Simulation summary

Formula & Space group & Functional & Cell volume per atom [Å3/atom] & expt. \\
\hline
Cs4NaCr3Br12 & Im-3m & r2SCAN+U+rVV10 & 30.5 & - \\
Cs$_3$La$_2$BiTe$_6$ & C2/m, No. 12 & r2SCAN+rVV10 & 42.1 & - \\
LiZrPtAl & F$\bar{4}$3m, No. 216 & r²SCAN & 15.9 & - \\
Sc$_3$Cu$_2$Ga & P4/mmm, No. 123 & r²SCAN & 17.5 & - \\
CsInS$_2$ & C2/c, No. 15 & r2SCAN+rVV10 & 31.5 & - \\
W$_6$Mn$_7$ & R$\bar{3}$m, No. 166 & r²SCAN & 13.7 & - \\
AgAsS$_2$ & P2$_1$/c, No. 14 & r2SCAN+rVV10 & 23.3 & AgAsS2 (R-3): volume = 21.44 Å³/atom (diffraction) \\
Ra2BiFeO6 & Fm-3m & r2SCAN+U & 14.7 & - \\